When Ba₂CoReO₆ [#225] is calculated with r²SCANh, the mean atomic volume is 13.1 Å³/atom.

When Mn4N3 [I4/mmm] is calculated with r2SCAN, the mean atomic volume is 10.2 Å³/atom.

In experiments on NaCdAs (Pnma), the volume is 22.71 Å³/atom (diffraction). When NaCdAs [P4/nmm] is calculated with r²SCAN+rVV10, the mean atomic volume is 23.2 Å³/atom.

When Ag₂ZnSiTe₄ [#82] is calculated with r²SCAN+rVV10, the mean atomic volume is 29.4 Å³/atom.

When KBi2CuS4 (Cmc21) is measured, the volume is 24.71 Å³/atom (diffraction). We ran r2SCAN on KBi₂CuS₄ [#36] and found that its mean atomic volume is 24.9 Å³/atom.

We ran r2SCAN on V₃C [#63] and found that its mean atomic volume is 10.7 Å³/atom.

We ran r²SCAN+rVV10 on Cs2TlAgF6 [Fm-3m] and found that its mean atomic volume is 18.8 Å³/atom.

We ran HSE06 on Al8As7P [F-43m] and found that its mean atomic volume is 22.6 Å³/atom.

We ran r²SCAN+U on MgZnFe₄O₈ [#216] and found that its mean atomic volume is 10.8 Å³/atom.

We ran r2SCAN on Ga₃BN₄ [#8] and found that its mean atomic volume is 9.9 Å³/atom.

When Ag₂BeSnSe₄ [#121] is calculated with r²SCAN+rVV10, the mean atomic volume is 24.1 Å³/atom.

When ZrGeSb [#129] is calculated with r2SCAN, the mean atomic volume is 21.2 Å³/atom.

When Ca2NbO4 [Pbam] is calculated with r²SCANh, the mean atomic volume is 12.6 Å³/atom.

When Sr₆Ni [#63] is calculated with r2SCAN, the mean atomic volume is 48.0 Å³/atom.

When MgTiN2 [R-3m] is calculated with r2SCAN, the mean atomic volume is 9.8 Å³/atom.

We ran r²SCAN+rVV10 on MgGeAsP [#24] and found that its mean atomic volume is 23.1 Å³/atom.

In experiments on K2B12H12 (Fm-3), the volume is 11.55 Å³/atom (diffraction). When potassium dodecahydrododecaborate [#202] is calculated with r2SCAN, the mean atomic volume is 11.3 Å³/atom.

When LaFeSi [#129] is calculated with r2SCAN, the mean atomic volume is 20.7 Å³/atom.

When Li2VF5 [C2/c] is calculated with r²SCAN+U, the mean atomic volume is 10.4 Å³/atom.

We ran r2SCAN on ScNi₄Cu [#216] and found that its mean atomic volume is 12.3 Å³/atom.

Measurements on BaCdSbF (P4/nmm) find a volume of 25.53 Å³/atom (200 K, diffraction). When BaCdSbF [P4/nmm] is calculated with r²SCAN+rVV10, the mean atomic volume is 25.5 Å³/atom.

In experiments on C4H2ON3ClF6 (P-1), the volume is 13.20 Å³/atom (296 K, diffraction). We ran r²SCAN+D4 on C₄H₂ON₃ClF₆ [#2] and found that its mean atomic volume is 12.2 Å³/atom.

When Gd3Cu3Sb4 [I-43d] is calculated with r2SCAN, the mean atomic volume is 22.3 Å³/atom.

We ran r2SCAN on Pd₄InAs₃ [#44] and found that its mean atomic volume is 17.8 Å³/atom.

We ran r²SCAN+rVV10 on Sr₃Y₄O₉ [#146] and found that its mean atomic volume is 16.0 Å³/atom.

We ran r2SCAN on filled skutterudite CeRu₄Sb₁₂ and found that its mean atomic volume is 23.9 Å³/atom.

When SrAlSiN3 [P21] is calculated with r²SCAN+rVV10, the mean atomic volume is 12.2 Å³/atom.

We ran r2SCAN on AlGeP [#156] and found that its mean atomic volume is 21.4 Å³/atom.

We ran r²SCAN+rVV10 on LiMnAlF₆ [#150] and found that its mean atomic volume is 10.6 Å³/atom.

When CoScCl [#164] is calculated with r²SCAN+rVV10, the mean atomic volume is 19.3 Å³/atom.

When Ba3Nb2O2(PO4)4 [P-1] is calculated with r²SCAN+rVV10, the mean atomic volume is 14.8 Å³/atom.

In the lab, LaPt2 (Fd-3m) shows a volume of 19.43 Å³/atom (diffraction). When C15 LaPt2 [Fd-3m] is calculated with r2SCAN, the mean atomic volume is 19.9 Å³/atom.